Calculated properties

ordered CdSe0.25S0.75 (Pmn2_1) by r2SCAN+rVV10 → ΔE_f -0.77 eV/atom
Zn6Hf6N (Fd-3m) by r2SCAN meta-GGA → D_calc 11.64 g/cm³, E_compound − E_competing phases -6 meV/atom, cohesive energy E_c 4.54 eV/atom, density of states at the Fermi energy 0.80 per eV per atom
AlMnFe2 (I4/mmm) by r2SCAN meta-GGA → net magnetization after relaxing the spin orientations 0.00 T
Cu4PtZr (F-43m) by r2SCAN meta-GGA → ΔE_f -0.43 eV/atom
LiRb2PO4 (Cmc2_1) by r2SCAN meta-GGA → B_0 40 GPa
TiGd2O5 (Pnma), Na interstitial (Na_i) by r2SCAN meta-GGA → ΔV on adding one Na atom 8.1 Å^3, change in total magnetization of the cell upon insertion of one Na atom 0.19 μ_B
AlCo3Mn2 (P-3m1) by r2SCAN meta-GGA → ΔE_f -0.27 eV/atom
BiSc2Se (R-3m) by r2SCAN meta-GGA → modulus of rigidity 45 GPa, Young's modulus 111 GPa
HfSr7N6 (Pbcn) by r2SCAN meta-GGA → net spin moment 0.00 μB/atom
Cs2Se3 (Cmc21) by r2SCAN+rVV10 → D_calc 4.49 g/cm³, E_compound − E_competing phases -35 meV/atom, cohesive energy E_c 2.94 eV/atom
Bi15Ba8PO48 (P312) by HSEsol → computed band gap including spin-orbit coupling 2.61 eV, D_calc 7.04 g/cm³, E_compound − E_competing phases 47 meV/atom
GeVF5 (C2/c) by HSE06 hybrid DFT → computed electronic band gap 3.09 eV
Ti3N2 (R-3c) by DFT (PBEsol) → D_calc 5.23 g/cm³, E_compound − E_competing phases 44 meV/atom, density of states at the Fermi energy 0.39 per eV per atom
InPtSc (P-62m) by r2SCAN+rVV10 → modulus of rigidity 42 GPa, Young's modulus 114 GPa
CdTmCsTe3 (Cmcm), neutral Te vacancy defect (Vac_Te) by r2SCAN+rVV10 (remark: 4f moments left out) → change in net magnetic moment per vacancy 0.00 μ_B
Ti3NbC (C2/m), interstitial Ga by r2SCAN meta-GGA (remark: with one Nb atom pushed out of its site, with the framework broken) → E_bind (single Ga interstitial) -0.77 eV
Nb4O5 (010) surface (Cmmm) by r2SCAN meta-GGA → WF 3.00 eV
defect stannite ZnGa2Se4 (I-42m) by r2SCAN meta-GGA → D_calc 5.14 g/cm³, E_compound − E_competing phases 8 meV/atom, cohesive energy E_c 3.23 eV/atom; vs observed: ZnGa2Se4 (defect chalcopyrite, I-4): density 5.21 g/cm³ (structure uncertain)
CdLuCsSe3 (Cmcm), neutral Se vacancy defect (Vac_Se), Se-rich by r2SCAN+rVV10 → defect formation enthalpy ΔH_f 2.56 eV
CdCuAsO4 (Cmcm) by r2SCAN meta-GGA → D_calc 5.97 g/cm³, E_compound − E_competing phases 54 meV/atom, cohesive energy E_c 3.92 eV/atom
Sn2NiEr3 (101) surface (Pnma) by r2SCAN meta-GGA (remark: on (101), next to Er) → r2SCAN E_act for CO2_ads dissociation 0.32 eV, r2SCAN TS energy for CO2 dissociation relative to the gas-phase molecule and clean surface -3.49 eV
Ti12HgSr7O32 (Cm) by HSE06 hybrid DFT → cell volume per atom 13.1 Å^3/atom
Au6Pd (10-14) surface (R-3m) by r2SCAN meta-GGA → WF 4.98 eV
Fe4Al3Si (P4/mmm), (110) surface by r2SCAN meta-GGA → specific surface energy 1.82 J m⁻²
PbAg2Se2S (Cmc2_1) by HSE06 hybrid DFT → computed direct band gap 0.08 eV
SrInAlTe4 (P4/nbm), (100) surface by the study of adsorption in HSE06+D4 (starting from r2SCAN's structures) (remark: at this coverage) → HSE06+D4 adsorption energy of hydrogen 1.25 eV
BiAgBa (10-12) surface (P6_3/mmc) by RPBE (remark: on (10−12), next to Ag, Ba and Bi) → activation barrier E_a for N2(ads) dissociation calculated with the RPBE functional 4.55 eV, RPBE activation energy for N2 dissociation from the gas phase 4.46 eV, dissociative chemisorption energy of N2 with fragments on neighbouring sites at the RPBE level 3.45 eV, RPBE transition-state energy for N2 dissociation 4.464 eV
BaZrN2 (P4/nmm) by HSE06 hybrid DFT → computed electronic band gap 2.07 eV; vs observed: band gap 1.97 eV (polycrystal, optical absorption edge)
Sn11AgO24 (P2/m) by r2SCAN meta-GGA → B_0 197 GPa
Cu5Pd5La2 (012) surface (Pmmm) by r2SCAN meta-GGA → specific surface energy 1.49 J m⁻²
WLaBO6 (P2_1) by r2SCAN meta-GGA → cell volume per atom 12.8 Å^3/atom
In2SrAs2 (P6_3/mmc) by r2SCANh → cell volume per atom 28.3 Å^3/atom